r2SCAN meta-GGA predicts that AuAlPBr (space group R3m) has a calculated electronic band gap of 0.00 eV. HSE06@PBE gives In5Al3N8 (space group C2/m, #12) a calculated electronic band gap of 2.17 eV. PBE+D4 predicts that Cs2RbAgF6 (space group Fm-3m, #225) has a calculated electronic band gap of 0.00 eV. MS2 predicts that SrAl2SnO6 (space group I-42m, #121) has a calculated electronic band gap of 1.26 eV. LDA (VWN) predicts that Si2CGe (space group P-4m2, #115) ((001)-plane biaxial strain: +2%, cell clamped out of plane) has a calculated electronic band gap of 0.00 eV. HSE06@PBE predicts that Cd4ZnHgTe6 (space group Pm, #6) (+1.5% uniaxial strain parallel to [010]) has a calculated electronic band gap of 1.08 eV. HSE06@PBE predicts that InAl3N4 (space group C2/m, #12) has a calculated electronic band gap of 3.05 eV. DFT (PBE) gives akimotoite (MgSiO3) (space group R-3) a calculated electronic band gap of 5.81 eV. In experiments on MgSiO3 (enstatite, Pbca), the band gap is 8.8 eV (300 K, normal-incidence specular reflectance). GFN1-xTB (tight binding) predicts that h-BN (space group P63/mmc) (-2.4% uniaxial strain along [11-20], other dimensions held) has a calculated electronic band gap of 3.45 eV. In the lab, unstrained BN (hexagonal, P63/mmc) shows a band gap of 6.0 eV (direct). PBE0@PBE gives In3GaP4 (space group P-43m, #215) (uniaxially strained by -3% along [110], zero transverse strain) a calculated electronic band gap of 1.98 eV. In the lab, In0.75Ga0.25P (P63mc) shows a band gap of 1.6 eV (nanostructure, 10 K, photoluminescence assigned to band-to-band emission). r2SCAN+rVV10 gives ZrSnS4 (space group P2/m, #10) (at a pressure of 0.5 GPa) a calculated electronic band gap of 0.00 eV. r2SCAN meta-GGA predicts that Pb2CGe (space group P-4m2, #115) has a calculated electronic band gap of 0.00 eV. DFT-LDA predicts that Cd2AlIn3O8 (space group R-3m, #166) has a calculated electronic band gap of 0.90 eV. HSEsol predicts that beta-Si3N4 (space group P63/m) (started as P63) has a calculated electronic band gap of 5.66 eV. In the lab, Si3N4 (amorphous) shows a band gap of 5.0 eV (approximate value). AM05 predicts that CuInW2O8 (space group C2/c, #15) (+1% (001) biaxial strain) has a calculated electronic band gap of 0.69 eV. rSCAN predicts that FeB-type YNi (space group Pnma, #62) ((001)-plane biaxial strain: +1.6%, cell clamped out of plane) has a calculated electronic band gap of 0.00 eV.